Compound; Symmetry; Case; Functional; Remark; Result; expt.
zinc-blende gallium(III) nitride; F-43m; at a pressure of 4.5 GPa; GGA-PBE; without LO-TO splitting; top zone-centre optical mode 533 1/cm; GaN (F-43m) at ambient pressure: highest zone-centre phonon = 552 cm⁻¹
TiWO5; I4mm; -; GGA-PBE; without LO-TO splitting; top zone-centre optical mode 999 1/cm; -
HgCd5S6; P3m1; -; r2SCAN meta-GGA; -; volume per atom 26 Å^3/atom; -
PtHfS4; P2/m; under biaxial strain of +1.6% in the (001) plane, other dimensions fixed; optB88-vdW; -; "reciprocal of the direction-averaged inverse hole effective mass 0.606 m₀; strain-induced change in total energy 3.901 meV per atom; average in-plane stress (tensile positive) 1.826 GPa"; -